DFT results

Compound, Symmetry, System, Theory, Remark, Result, lab value
SnCaBa2Te4, P2/m, -, r2SCAN, -, bulk modulus 35 GPa, -
wurtzite InN, P6_3mc, -, HSE06, -, calculated band gap 0.7 eV, band gap = 0.7 eV (photoluminescence)
BaHfSi3O9, P-6c2, -, "an estimate of Ce³⁺'s light (PBEsol ΔSCF and a learned potential's force constants, scaled to measurement)", -, estimated energy of Ce³⁺'s 5d-4f emission 3.46 eV, -
Au3CuTi4, P4mm, -, r2SCAN, -, volume 16 Å³/atom, -
AlGaAu2O4, P-3m1, -, HSE06, -, energy of formation -1.6 eV/atom, -
NbAlBaRaO6, F-43m, F_i, "r2SCAN, against HSE06's band edges", -, "defect's donor level, below the conduction-band bottom 1.76 eV; defect's acceptor level, above the valence-band top 2.74 eV; defect's deepest level, from the nearer band edge 1.76 eV", -
full-Heusler AlTaFe2, Fm-3m, -, r2SCAN, -, shear modulus 162 GPa; Young's modulus 397 GPa, -
Al2YGdO6, Pmn2_1, H_i, r2SCAN, -, binding energy of one added H atom -3.39 eV; volume that one added H atom takes up 3.5 Å³; change of the cell's net moment with one H atom added -1 μB, -
PdTa, P4/nmm, -, r2SCAN, -, volume 16 Å³/atom, -
ReTc3O, P-3m1, (0001) surface, r2SCAN, -, surface energy 0.0 J/m2, -
Co3PaB2, P6/mmm, C_i, r2SCAN, -, binding energy of one added C atom -1.43 eV; volume that one added C atom takes up 8.6 Å³; change of the cell's net moment with one C atom added -1.12 μB, -
Al2Si4O12, P-1, -, r2SCAN+rVV10, -, energy of formation -2.9 eV/atom, -
Ag2Y7NaSi6As4, Cm, -, r2SCAN, -, density 5.01 g/cm³; energy above competing phases 47 meV/atom; cohesive energy 4.75 eV/atom; states at Fermi level 0.27 per eV per atom, -
ZnCaGe2N4, I-4, -, r2SCAN, -, net moment 0.0 μB/atom, -
TaAcO4, Pnma, -, r2SCAN+rVV10, -, net moment 0.0 μB/atom, -
Al4Cu4TeS7, P1, H_i, "r2SCAN, against HSE06's band edges", -, "defect's donor level, below the conduction-band bottom 1.70 eV; defect's acceptor level, above the valence-band top 0.26 eV; defect's deepest level, from the nearer band edge 0.26 eV; formation energy of interstitial H⁺ at the valence-band top, from H2 gas 1.49 eV", -
NbTaK2Te4, P-6m2, (0001) surface plane, r2SCAN+rVV10, may be polar, surface energy 0.6 J/m2, -
Rh4Sc3MgTe4, P-43m, -, r2SCAN+rVV10, -, net moment 0.0 μB/atom, -
HfTe, P-6m2, -, r2SCAN, -, bulk modulus 108 GPa, -
Zn2Ir4KAs2, P4/mmm, -, r2SCAN, -, net moment 0.0 μB/atom, -
Ga4Sb3As, P-43m, (111) surface plane, r2SCAN+rVV10, may be polar, surface energy 0.9 J/m2, -
Ga4NiSm, Cmcm, -, r2SCAN, 4f moments left out, net moment 0.0 μB/atom, -
SnHfO4, Amm2, -, r2SCAN, -, energy of formation -2.8 eV/atom, -
PtRuSc2, Fm-3m, -, r2SCAN, -, energy of formation -1.0 eV/atom, -